Calculated properties

GW (G0W0@r²SCAN) run on stannite Cu2CdGeTe4, Ag_Cu, 1/8 substitution finished: computed widest band gap in the vicinity of the Fermi level = 0.278 eV, computed E_gap (HOMO-LUMO) = 0.264 eV
DD-RSH-CAM run on InNbO4 [P2/c], Al substituting for In, 12.5% Al finished: computed widest band gap in the vicinity of the Fermi level = 6.002 eV, computed E_gap (HOMO-LUMO) = 6.002 eV
DSH run on triclinic BaWN3 [P1, triclinic], V_Ba^× (site 1 of 2), 30 atoms/cell (remark: doubtful) finished: computed widest band gap in the vicinity of the Fermi level = 1.507 eV
r²SCAN0 run on pyrochlore Ca2Sb2O7 finished: computed widest band gap in the vicinity of the Fermi level = 2.584 eV, computed E_gap (HOMO-LUMO) = 2.584 eV [lab value: Ca2Sb2O7 (Imma): optical gap = 4.5 eV (from a Tauc plot, at an unstated temperature, by diffuse reflectance, on a powder)]
r²SCAN+D3(BJ) run on hexagonal CsIrS2 [P63/mmc, hexagonal], V_Cs^×, 32 atoms/cell finished: computed widest band gap in the vicinity of the Fermi level = 1.540 eV, computed E_gap (HOMO-LUMO) = 0.000 eV
PBEsol run on tetragonal ordered In0.75Al0.25P [I-42m, tetragonal], V_In^× (site 2 of 2), 32 atoms/cell finished: computed widest band gap in the vicinity of the Fermi level = 0.936 eV, computed E_gap (HOMO-LUMO) = 0.000 eV [lab value: In0.75Al0.25P (alloy, P63mc): band gap = 2.05 eV (nanostructure, 300 K, cathodoluminescence)]
HSE06 run on wurtzite InP [P63mc, hexagonal], Ti_In, 1/24 substitution (remark: doubtful) finished: computed widest band gap in the vicinity of the Fermi level = 1.541 eV [lab value: InP (P63mc): band gap = 1.42 eV (nanostructure, 300 K, photoluminescence)]
mBEEF run on triclinic ordered InP0.75Sb0.25 [P1, triclinic], Sb_P^× (site 1 of 3), 32 atoms/cell finished: computed widest band gap in the vicinity of the Fermi level = 0.290 eV, computed E_gap (HOMO-LUMO) = 0.290 eV
HSE06 run on In2Ga2AlN5 [Cm], neutral N interstitial, 30-atom cell (remark: doubtful) finished: computed widest band gap in the vicinity of the Fermi level = 0.705 eV
GW (G0W0@r²SCAN) run on monoclinic Hf3PtSe8 [C2/m, monoclinic] finished: computed widest band gap in the vicinity of the Fermi level = 1.002 eV, computed E_gap (HOMO-LUMO) = 1.002 eV
HSE06 run on beta-cristobalite SiO2 [I-42d, tetragonal], Fe_Si, 1/8 substitution finished: computed widest band gap in the vicinity of the Fermi level = 2.249 eV, computed E_gap (HOMO-LUMO) = 2.249 eV, net μ_spin per cell = 4 Bohr magnetons, maximum spin magnetic moment on a single atom = 3.208 Bohr magnetons [lab value: undoped SiO2 (amorphous, fused silica): band gap = 9.0 eV (298 K)]
HSE06 run on rhombohedral ordered ZnS0.25Se0.25Te0.5 [R3m, rhombohedral] finished: computed widest band gap in the vicinity of the Fermi level = 1.398 eV, computed E_gap (HOMO-LUMO) = 1.398 eV